With r²SCAN+U, we obtain for NiEr2BaO5 [Immm] a bulk modulus of 152 GPa.
Calculations on Co2FeW [P4/mmm] with DFT-r2SCAN yield a bulk modulus of 263 GPa.
Calculations on Sn5Pd2Mg4 [P2/m] with DFT-r2SCAN yield a bulk modulus of 60 GPa.
Calculations on MoYN2 [Pnma] with DFT-r2SCAN yield a bulk modulus of 225 GPa.
Calculations on Ru3YSi2 [P6/mmm] with DFT-r2SCAN yield a bulk modulus of 195 GPa.
Calculations on Sc2IrAg [Fm-3m] with DFT-r2SCAN yield a bulk modulus of 132 GPa.
With r²SCAN+U, we obtain for Ga2Mn3O8 [C2/m] a bulk modulus of 122 GPa.
Calculations on Zn2Ni9Sb [P4/mmm] with DFT-r2SCAN yield a bulk modulus of 190 GPa.
Calculations on Al2PtSrSi [I4mm] with DFT-r2SCAN yield a bulk modulus of 93 GPa.
Calculations on Bi5Au2Sr5 [C2/m] with r²SCAN+rVV10 yield a bulk modulus of 40 GPa.
Calculations on cubic SrGeO3 with DFT-r2SCAN yield a bulk modulus of 193 GPa. Experiment gives it a bulk modulus of 203 GPa (powder, synchrotron X-ray diffraction at 22-55 GPa).
Calculations on Mg2NiRuSb2 [Ibam] with DFT-r2SCAN yield a bulk modulus of 90 GPa.
With r²SCAN+U, we obtain for Fe2SrBa3O9 [P-3m1] a bulk modulus of 98 GPa.
With DFT-r2SCAN, we obtain for Li15Si4 [I-43d] a bulk modulus of 30 GPa. In the lab, it shows a bulk modulus of 28.4 GPa (powder, 295 K, synchrotron XRD in a diamond anvil cell).
Calculations on VNaRb2F6 [R-3m] with r²SCAN+U yield a bulk modulus of 48 GPa.
Calculations on Pd2ZrSb [P63/mmc] with DFT-r2SCAN yield a bulk modulus of 149 GPa.